{"formula": "tetragonal Ga₂AlN₃", "sg": "I4̄m2", "xc": "r2SCAN", "effective mass of electrons [m0]": 0.22}
{"formula": "2H-PbI2", "sg": "P-3m1", "case": "-3.6% biaxial strain in the (0001) plane", "xc": "MS2", "effective mass of electrons [m0]": 0.33}
{"formula": "monoclinic ordered GeS₀.₂₅Te₀.₇₅", "sg": "Pm", "xc": "GLLB-SC", "effective mass of electrons [m0]": 0.19}
{"formula": "monoclinic Pb₃Ti₂SnO₉", "sg": "Pm", "case": "(001) in-plane biaxial strain of -2%", "xc": "PBEsol", "remark": "doubtful", "effective mass of electrons [m0]": 2.41}
{"formula": "orthorhombic SiS₂", "xc": "RPBE", "effective mass of electrons [m0]": 0.95}
{"formula": "tetragonal In₂BAlN₄", "sg": "I4̄", "case": "(001) in-plane biaxial strain of +1%", "xc": "PBEsol", "effective mass of electrons [m0]": 0.20}
{"formula": "cubic SrTiO₃", "sg": "Pm3̄m", "case": "(111) in-plane biaxial strain of -1.5%", "expt.": "SrTiO3 (Pm-3m): electron mass = 1.5 mₑ (a cyclotron mass, at a low temperature, by quantum oscillations, on electron-doped single crystals)", "xc": "GLLB-SC", "effective mass of electrons [m0]": 0.72}
{"formula": "AlSb", "sg": "F-43m", "expt.": "electron mass = 0.3 m_e (approximate)", "xc": "PBE", "remark": "doubtful", "effective mass of electrons [m0]": 0.17}
{"formula": "tetragonal ordered CdSe₀.₂₅Te₀.₇₅", "sg": "I4̄2m", "xc": "r2SCAN", "effective mass of electrons [m0]": 0.09}
{"formula": "orthorhombic MgCd₂SSe₂", "sg": "Imm2", "xc": "PBE", "effective mass of electrons [m0]": 0.13}
{"formula": "Bi₃SbTe₆", "case": "2D sheet", "xc": "PBE+D3", "effective mass of electrons [m0]": 0.09}
{"formula": "monoclinic CSiO₄", "sg": "C2", "xc": "MS2", "effective mass of electrons [m0]": 0.56}
{"formula": "trigonal ordered AlSe₀.₆₂₅S₀.₃₇₅", "sg": "P3m1", "xc": "RPBE+D3", "effective mass of electrons [m0]": 0.80}
{"formula": "tetragonal Ga₄NPAs₂", "sg": "I4̄", "case": "(001) in-plane biaxial strain of +2%", "xc": "PBEsol", "remark": "doubtful: the gap is so narrow that the bands may be inverted", "effective mass of electrons [m0]": 0.04}
{"formula": "WMoO6", "sg": "P4cc", "case": "+1% biaxial strain in the (110) plane", "xc": "revPBE", "effective mass of electrons [m0]": 0.23}
{"formula": "Ga4AlN5", "sg": "I-4m2", "case": "+0.75% biaxial strain in the (100) plane", "xc": "PBEsol", "effective mass of electrons [m0]": 0.18}
{"formula": "orthorhombic HfGeO₄", "sg": "Cmmm", "case": "(001) in-plane biaxial strain of -1%", "xc": "LDA", "effective mass of electrons [m0]": 0.36}
{"formula": "monoclinic InGa₃Al₂N₆", "sg": "Cm", "xc": "PBEsol", "effective mass of electrons [m0]": 0.19}
{"formula": "tetragonal BaTiO₃", "sg": "I4/m", "case": "(001) in-plane biaxial strain of -1%", "expt.": "unstrained BaTiO3 (phase not stated): electron mass = 10 m_e (smallest effective mass, slightly oxygen-deficient)", "xc": "r2SCAN", "effective mass of electrons [m0]": 4.61}
{"formula": "tetragonal TlAlH₄", "sg": "I4/mcm", "case": "(001) in-plane biaxial strain of +4.5%", "xc": "PW91", "remark": "doubtful: the gap is so narrow that the bands may be inverted", "effective mass of electrons [m0]": 0.29}
{"formula": "rutile GeO2", "sg": "P42/mnm", "case": "+1% uniaxial strain along [001]", "xc": "LDA", "effective mass of electrons [m0]": 0.23}
{"formula": "SnSi2Ge3", "sg": "Cc", "case": "-0.75% biaxial strain in the (001) plane", "xc": "r²SCAN+rVV10", "effective mass of electrons [m0]": 0.26}
{"formula": "Ca2ZrTiO6", "sg": "P4/mmm", "xc": "PBEsol", "remark": "doubtful", "effective mass of electrons [m0]": 0.65}
{"formula": "orthorhombic NaCuH₂S₂", "sg": "Pccm", "xc": "mBJ", "effective mass of electrons [m0]": 0.68}
{"formula": "high quartz (SiO₂)", "case": "+3% biaxial strain parallel to (101̄0), zero out-of-plane strain", "expt.": "SiO2 (amorphous): electron mass = 0.5 m_e (film, tunnelling effective mass, thermally grown thin oxide, Fowler-Nordheim tunnelling)", "xc": "GLLB-SC", "effective mass of electrons [m0]": 0.55}
{"formula": "orthorhombic ordered W₀.₂₅Mo₀.₇₅Te₂", "sg": "Pmm2", "xc": "rev-vdW-DF2", "remark": "doubtful", "effective mass of electrons [m0]": 0.48}
{"formula": "TaSbO5", "sg": "Cmmm", "xc": "mBJ", "effective mass of electrons [m0]": 0.29}
{"formula": "trigonal SnSi₂C₃", "sg": "P3m1", "xc": "PBE", "effective mass of electrons [m0]": 0.31}
{"formula": "cubic BAs", "sg": "F-43m", "case": "at 3 GPa", "xc": "PBE+D3(BJ)", "effective mass of electrons [m0]": 0.29}
{"formula": "rhombohedral InGaO₃", "sg": "R32", "xc": "RPBE", "effective mass of electrons [m0]": 0.15}
{"formula": "rhombohedral Li₅F₃Cl₂", "sg": "R3̄m", "case": "at 3 GPa", "xc": "rev-vdW-DF2", "effective mass of electrons [m0]": 0.71}
{"formula": "I-AuBr", "sg": "I4₁/amd", "case": "[001], [100] shear strain component = +2.4%", "xc": "PBE+D3(BJ)", "effective mass of electrons [m0]": 0.19}